Computed values

Task: estimate the r2SCAN result for ordered W<sub>0.5</sub>Mo<sub>0.5</sub>N in No. 44 (uniaxially strained by +1% along [100]).
Answer: lattice parameter along the a axis 2.892 Å, lattice constant b 5.724 Å, cell parameter along the c axis 4.950 Å, crystallographic density D<sub>x</sub> 12.48 g/cm³, average distance from each atom to its closest neighbor 2.165 Å and minimum first-shell coordination distance d<sub>min</sub> of Mo 2.162 Å

In the lab, YAlO3 (P63/mmc) shows a volume of 12.34 Å³/atom (diffraction).
Task: estimate the LDA result for YAlO<sub>3</sub> in No. 140.
Answer: atomic volume 9.7 Å³/atom